Computed values

Mg5 S4 Se1 (R3m) | GGA-PBE (remark: doubtful: it includes the strain energy of another functional's geometry) | E_f: -1.3 eV per atom
B20 RhSi (P213) | r²SCAN+rVV10 | calculated E_gap: 0.0 eV
CoAuCuIn (F-43m), -1.2% biaxial strain in the (110) plane | GGA-PBE | net magnetization: 0.1 μB/atom
S1 Se1 Zn2 (P3m1) | HSE06@PBE | calculated E_gap: 2.4 eV
VPt2Si2Ge (Fmmm) | GGA-PBE | volume: 17 Å³ per atom
Sc2InAlN4 (R3m) | GGA-PBE | calculated lowest direct band-gap energy E_dir: 1.609 eV
In1 Sc1 Se3, atomically thin sheet | HSE | conduction band minimum below the vacuum level: 5.9 eV
C2 Ge1 Pb3 (P3m1) | TPSS (remark: doubtful: it includes the strain energy of another functional's geometry) | E_f: 1.2 eV per atom
SrCaZrTiO6 (P-42c), +1% uniaxial strain along [001] | rigid-ion Morse (force field) | strain energy Es: 1.211 meV per atom | uniaxial stress σ (positive in tension): 2.991 GPa
Ga1 P1 Ru2 (P2₁) | GGA-PBEsol | lattice parameter a: 4.715 angstrom | cell length b: 4.766 angstrom | lattice parameter c: 4.804 angstrom | ρ_calc: 9.343 g/cm3 | average nearest-neighbor distance ⟨dNN⟩: 2.340 angstrom | β angle of the conventional unit cell: 94.37 degrees
cubic HfO2 (Fm-3m) | HSEsol | calculated lowest direct band-gap energy E_dir: 5.366 eV [experiment: HfO2 (monoclinic, P21/c): smallest direct gap 5.61 eV (powder, 300 K, diffuse reflectance)]
vacancy-ordered double perovskite Cs₂TeI₆, +2% uniaxial strain along [111], other dimensions held | GGA-PBEsol | average high-frequency dielectric constant: 5.718 | orientationally averaged refractive index in the long-wavelength limit: 2.391
S7 Se1 W4 (Cm), -3.6% biaxial strain in the (100) plane | PBE0@PBE | calculated lowest direct band-gap energy E_dir: 2.412 eV
altaite (PbTe), +1.5% uniaxial strain along [001] | revTPSS | volume: 35 Å³ per atom [experiment: unstrained PbTe (Fm-3m): volume 33.61 Å³/atom (298 K, diffraction)]
YZnGaO4 (R3m) | GGA-PBEsol | E_f: -2.4 eV per atom
In1 Te1 (P6₃/mmc) | PBE0 | calculated E_gap: 1.5 eV [experiment: In1 Te1 (P63/mmc): band gap 1.8 eV (film, 2 layers, scanning tunnelling spectroscopy)]
SnSrHf2O6 (Pmm2) | GGA-PBE (remark: without LO-TO splitting) | top zone-centre optical mode: 727 cm⁻¹
Mg3 O4 Zn1 (Pm-3m), -4.5% uniaxial strain along [111], other dimensions held | HSE06@PBE | calculated lowest direct band-gap energy E_dir: 5.065 eV
Ge1 In1 O7 Sc1 Si1 (P1) | GGA-PBEsol | lattice parameter a: 4.829 angstrom | cell length b: 5.437 angstrom | lattice parameter c: 5.442 angstrom | ρ_calc: 4.607 g/cm3 | average nearest-neighbor distance ⟨dNN⟩: 1.757 angstrom | min. In–1NN distance: 2.081 angstrom
Sb2Te3, sheet, -0.5% biaxial strain in its plane | GGA-PBE | strain energy Es: 0.530 meV per atom | mean in-plane 2D stress (positive = tensile): -0.385 N/m
CuZnO2 (P3m1) | MACE-MPA-0 (machine-learned potential) | single-crystal elastic constant C44: 20.65 GPa | Poisson's ratio νH in the Hill approximation: 0.408 | speed of sound (longitudinal, polycrystalline): 5.389 km/s | isotropic aggregate VS: 2.123 km/s | θD from elastic constants: 312.6 K
Ge1 In6 S1 (P-6m2), at 1 GPa | GGA-PBE | calculated E_gap: 0.0 eV
Al1 As1 Ga1 N1 (Pmm2) | AM05 | electronic DOS in a window of about ±0.2 eV centered on the Fermi energy: 0.160 states/eV per atom | avg. Fermi velocity vF: 4.507 10⁵ m/s
Te8 V1 Zr1 (P422), -0.5% uniaxial strain along [110] | GGA-PBEsol | electronic DOS in a window of about ±0.2 eV centered on the Fermi energy: 0.377 states/eV per atom | DOS spin polarization near EF: 16.58 % | maximum local spin moment: 0.632 μ_B | strain energy Es: 0.135 meV per atom | uniaxial stress σ (positive in tension): -0.385 GPa